Formula & Space group & Theory & Remark & Result & expt. \\
\hline
Ni2Al & Pnma & DFT-r2SCAN & - & energy of formation -0.50 eV/atom & - \\
VCl2 & Pbcm & r2SCAN+U+rVV10 & - & largest atomic moment 2.37 μB; magnetisation 0.00 T; lead of parallel spins over the best other order -123 meV per magnetic atom & - \\
LuMn2B2 & I4/mmm & DFT-PBE & - & energy of formation -0.42 eV/atom & - \\
AgCuCl4 & P2/c & r2SCAN+D4 & the magnetic order is undecided & largest atomic moment 0.10 μB; magnetisation 0.00 T; size of the spin polarisation at Fermi level 50 %; lead of parallel spins over the best other order 0.1 meV per magnetic atom & - \\
Ta2OsIr & I4/mmm & DFT-r2SCAN & - & shear modulus 81 GPa; Young's modulus 222 GPa & - \\
Cd2CoFeO6 & R-3 & r2SCAN+U & - & largest atomic moment 3.43 μB; magnetisation 0.56 T; size of the spin polarisation at Fermi level 100 %; lead of parallel spins over the best other order 43 meV per magnetic atom & - \\
A-site-ordered spinel LiFeCr4O8 & - & r2SCAN+U & - & volume 10.2 Å³/atom & - \\
Li4LaGe2 & R-3m & DFT-r2SCAN & - & energy of formation -0.53 eV/atom & - \\
FeO & Immm & r2SCAN+U & - & volume 10.2 Å³/atom & FeO (R-3m): volume = 10.07 Å³/atom (8 K, diffraction) \\
Tl2TeBr6 & P4/mnc & r2SCAN+rVV10 & - & density 5.79 g/cm³; energy above competing phases -37 meV/atom; cohesive energy 2.47 eV/atom & - \\
Ba3Er4O9 & R3 & DFT-PBE & - & energy of formation -3.22 eV/atom & - \\
Zr2TeBr6 & C2/m & DFT-r2SCAN & - & energy of formation -1.50 eV/atom & - \\
PtB & I4/mmm & DFT-PBE & - & bulk modulus 189 GPa & - \\
CsSm2CuSe4 & Cmcm & DFT-PBE & - & density 5.86 g/cm³; energy above competing phases -9 meV/atom & - \\
Hf3Ni2Ru3B2 & P2/m & DFT-r2SCAN & - & density 12.24 g/cm³; cohesive energy 6.67 eV/atom; states at Fermi level 0.36 per eV per atom & - \\
(CH5N)(S6)2 & P1 & rev-vdW-DF2 & - & energy of formation -0.03 eV/atom & - \\